First-principles data

At the GGA-PBE level, Sr2RuSnO6 in P4/mmm (remark: not the ground state) shows a spin polarisation near the Fermi level of -30.54 % and a largest spin moment on one atom of 1.316 μB.

According to GGA-PBE, TiNbGe4 in Amm2 (on the lattice of TiNbSi4) has a mean distance to the nearest neighbour of 2.547 Å and a mean distance from the Ge site to its first shell of neighbours of 2.610 Å.

At the PET-OMAD-S (machine-learned potential) level, delta-WN in P-6m2 shows a volume of 10.1 Å³ per atom. Experiment gives it a volume of 10.23 Å³/atom (diffraction).

At the GFN1-xTB (tight binding) level, α-silicon nitride shows a volume of 11.4 Å³ per atom. Experiment gives Si3N4 (P31c) a volume of 10.49 Å³/atom (diffraction).